Calculated properties

When 2H-tin disulfide [P-3m1, no. 164] (biaxially strained by +1% in the (0001) plane) is calculated with r²SCAN+rVV10, the energy relative to the unstrained cell is 2.293 meV/atom and the mean in-plane stress, positive in tension is 1.580 GPa. When alpha-cesium lead chloride is calculated with LAK, the volume is 36.9 Å³/atom. When CsPbCl3 (Pm-3m) is measured, the volume is 35.22 Å³/atom (diffraction). We ran r2SCAN on Pd5TlAs [P4/mmm] (+1% uniaxial strain along [100]) and found that its lattice constant c is 7.103 Å, its density is 11.59 g/cm³, its mean distance to the nearest neighbour is 2.602 Å, its shortest distance from Pd to its first shell of neighbours is 2.491 Å, its longest distance from Pd to its first shell of neighbours is 2.916 Å and its mean transverse strain is -0.388 %. In the lab, unstrained Pd5TlAs (P4/mmm) shows a = 4.001, c = 7.043 Å (powder XRD). We ran HSE06@PBE on LiAgTa2O6 [R3, no. 146] and found that its computed band gap is 4.17 eV. When CdHgS2 [P-4m2, no. 115] (-1% axial strain in the [110] direction) is calculated with Stillinger-Weber (force field) (remark: without LO-TO splitting), the highest zone-center phonon is 368 cm-1. When WMo3S6Te2 [Imm2, no. 44] (biaxially strained by +1.5% in the (010) plane) is calculated with r²SCAN+D3(BJ), the electron effective mass is 0.49 m_e. When GaN (gallium nitride) (biaxially strained by +3% in the (0001) plane) is calculated with GFN1-xTB (tight binding), the energy relative to the unstrained cell is 14.64 meV/atom and the mean in-plane stress, positive in tension is 5.710 GPa. We ran PBE on Cu3Zn2Al [P4/mmm, no. 123] and found that its density is 7.403 g/cm³, its mean distance to the nearest neighbour is 2.561 Å, its lattice constant a is 2.981 Å, its lattice constant c is 8.792 Å and its mean distance from the Cu site to its first shell of neighbours is 2.725 Å. When NbWS4 [P-6m2, no. 187] is calculated with PBE (remark: doubtful: it includes the strain energy of another functional's geometry), the formation energy is -0.98 eV/atom. When LiPt7 [Fm-3m, no. 225] is calculated with r2SCAN (remark: doubtful: it includes the strain energy of another functional's geometry), the formation energy is -0.26 eV/atom. When YLuSi2O7 [C2/c] is calculated with PBEsol, the hole mass (harmonic mean over directions) is 2.586 m_e and the energy relative to the C2 order is 1.654 meV/atom. When Ru5Ga3 [Cmmm] is calculated with MACE-MPA-0 (machine-learned potential), the formation energy is -0.10 eV/atom. We ran PBEsol on LuScTa2O8 [P2, no. 3] (biaxially strained by -2.25% in the (001) plane) and found that its longest distance from Sc to its first shell of neighbours is 2.140 Å and its strain normal to the (001) plane is 1.693 %. When Y2In3GaN6 [Cm, no. 8] is calculated with r2SCAN, the mean distance from the Ga site to its 6 nearest neighbours is 2.485 Å. We ran WC on Ta2WC3 [P-3m1, no. 164] (remark: doubtful: it includes the strain energy of another functional's geometry) and found that its formation energy is -0.39 eV/atom. When Sn3Ge3Se3TeS2 [Amm2, no. 38] (P = 1 GPa) is calculated with WC (remark: doubtful: so small a gap may close between the k-points), the computed band gap is 0.04 eV. When SnGePb8 [R3m, no. 160] is calculated with rev-vdW-DF2, the density of states within about 0.2 eV of the Fermi level is 0.282 states/eV per atom. When GaAlO3 [R32] is calculated with LDA, the static dielectric constant is 11.9. We ran HSE06@PBE on GaAlPAs [R3m, no. 160] ((11-20) in-plane biaxial strain of +1%, no out-of-plane cell relaxation) and found that its computed band gap is 1.90 eV. We ran HSE06 on BaTiO2S [P4/mmm, no. 123] and found that its computed smallest direct gap is 1.798 eV. We ran PBEsol+D3(BJ) on Rb2Ca2AsSb [P4mm, no. 99] (biaxially strained by +1% in the (001) plane) and found that its volume is 35.1 Å³/atom. We ran r2SCAN on Ta3Nb2C5 [C2/m] (+2% uniaxial strain along [010], other dimensions held) and found that its mean distance to the nearest neighbour is 2.227 Å, its shortest distance from C to its first shell of neighbours is 2.213 Å and its longest distance from C to its first shell of neighbours is 2.286 Å. We ran PET-OMAD-S (machine-learned potential) on a nanosheet of TaSnTe4 (in-plane εxx = εyy = +3%) and found that its energy relative to the unstrained cell is 11.97 meV/atom and its mean in-plane stress, positive in tension is 1.338 N/m. When LiPt2 [Fd-3m, no. 227] is calculated with revPBE (remark: doubtful), the density of states within about 0.2 eV of the Fermi level is 0.395 states/eV per atom.